Compound; Symmetry; Case; Functional; Atomic volume [Å^3/atom]; experiment
Mn2Ni3Si3; No. 63; treated as non-magnetic; r²SCAN; 11; -
NiSn2O5; No. 31; -; r2SCAN+U+rVV10; 11; -
Dy2MoO5; No. 10; -; r²SCAN; 13; -
SrCdS2; No. 186; -; r²SCAN; 27; -
GaNbSbO5; No. 55; -; r2SCAN+rVV10; 12; -
Te3S5; No. 2; -; r2SCAN+rVV10; 30; -
Ag4NiTe4; P21/m; -; r2SCAN+rVV10; 22; -
phosphorus(V) nitride; No. 14; -; r²SCAN; 11; P3N5 (Imm2): volume = 9.25 Å³/atom (diffraction)
HfFeP; No. 189; -; r²SCAN; 14; -
ScTaO3S; No. 12; -; r2SCAN+rVV10; 13; -
Zr2VSi; No. 57; -; r²SCAN; 18; -
CaTi5Ag; Cmc21; -; r²SCAN; 20; -
VWSi2; Ibam; -; r²SCAN; 13; -
Ca4P2Se; R-3m; -; r²SCAN; 27; -
FeTa3N6; No. 148; -; r2SCAN+rVV10; 11; -
Gd2Nb2O7; No. 227; -; r2SCANh; 13; -